Calculated properties

ordered Hg0.5Cd0.5TiO3 [Pmn2_1] was studied in r2SCAN with independent particles and HSE06's gap, where its ε∞ (IPA) equals 5.97, its constringence equals 14.9, its difference in optical absorption threshold between polarizations equals 0.15 eV, its maximum theoretical power conversion efficiency (PCE) of a solar absorber layer 500 nm thick equals 1.2 % and its α at λ = 589 nm equals 0.00 per μm.
Within an independent-particle absorption spectrum (r2SCAN+rVV10, shifted to HSE06's gap), RbScSe4 [P4/nbm] is found to have an ε∞ (IPA) of 7.64, a Δn(ω→0) in the IPA of 0.684, a static refractive index in the independent-particle approximation of 2.76, a difference in optical absorption threshold between polarizations of 0.15 eV and a theoretical energy of the absorption threshold above the fundamental gap of 1.38 eV.
Within an independent-particle absorption spectrum (r2SCAN, shifted to HSE06's gap), RbCuTiTe3 [C2221] is found to have an ε∞ (IPA) of 7.18, a Δn(ω→0) in the IPA of 0.319, a static refractive index in the independent-particle approximation of 2.68, a difference in optical absorption threshold between polarizations of 0.09 eV and a theoretical energy of the absorption threshold above the fundamental gap of 0.26 eV.
LuBO3 [C2/m] (gap: HSE06, wavelength: 400, thickness: 500) was studied in r2SCAN with independent particles and HSE06's gap, where its ε∞ (IPA) equals 2.98.
Ti2SnO5 [P2_1/c] was studied in r2SCAN with independent particles and HSE06's gap, where its ε∞ (IPA) equals 5.74, its constringence equals 10.1, its difference in optical absorption threshold between polarizations equals 0.19 eV, its maximum theoretical power conversion efficiency (PCE) of a solar absorber layer 500 nm thick equals 3.4 % and its α at λ = 589 nm equals 0.00 per μm.
Within r2SCAN with independent particles and HSE06's gap, Zn4Ga4Mo3O16 [P6_3mc] is found to have an ε∞ (IPA) of 5.21, a constringence of 11.8, a difference in optical absorption threshold between polarizations of 0.02 eV, a maximum theoretical power conversion efficiency (PCE) of a solar absorber layer 500 nm thick of 4.1 % and an α at λ = 589 nm of 0.00 per μm.
SnF3 [I4/mmm] was studied in r2SCAN with independent particles and HSE06's gap, where its ε∞ (IPA) equals 2.83, its difference in optical absorption threshold between polarizations equals 0.19 eV, its maximum theoretical power conversion efficiency (PCE) of a solar absorber layer 500 nm thick equals 0.0 % and its α at λ = 589 nm equals 0.00 per μm.
Within r2SCAN+rVV10 with independent particles and r2SCAN+rVV10's gap, RbPt2Se3 [R-3m] is found to have an ε∞ (IPA) of 9.95 and a difference in optical absorption threshold between polarizations of 0.24 eV.
Within r2SCAN+rVV10 with independent particles and r2SCAN+rVV10's gap, SnS [P63mc] (gap: own, wavelength: 589, thickness: 500) is found to have an ε∞ (IPA) of 13.21. In experiments on SnS (Pnma), the electronic permittivity is 19 (single crystal, along b, 300 K, oscillator fit to polarised far-infrared reflectivity).
cubic CdF2 was studied in r2SCAN+rVV10 with independent particles and HSE06's gap, where its ε∞ (IPA) equals 2.53, its constringence equals 68.0, its difference in optical absorption threshold between polarizations equals 0.00 eV, its maximum theoretical power conversion efficiency (PCE) of a solar absorber layer 500 nm thick equals 0.0 % and its α at λ = 589 nm equals 0.00 per μm. In experiments on CdF2 (Fm-3m), the electronic permittivity is 2.4 (fluorite).
Within an independent-particle absorption spectrum (r2SCAN, shifted to HSE06's gap), KNbO2 [P63/mmc] is found to have an ε∞ (IPA) of 7.39, a Δn(ω→0) in the IPA of 0.858, a static refractive index in the independent-particle approximation of 2.72 and a theoretical energy of the absorption threshold above the fundamental gap of 0.44 eV.
Mo3Se2S4 [Amm2] was studied in r2SCAN+rVV10 with independent particles and HSE06's gap, where its ε∞ (IPA) equals 10.92, its difference in optical absorption threshold between polarizations equals 0.70 eV, its maximum theoretical power conversion efficiency (PCE) of a solar absorber layer 500 nm thick equals 18.4 % and its α at λ = 589 nm equals 12.23 per μm.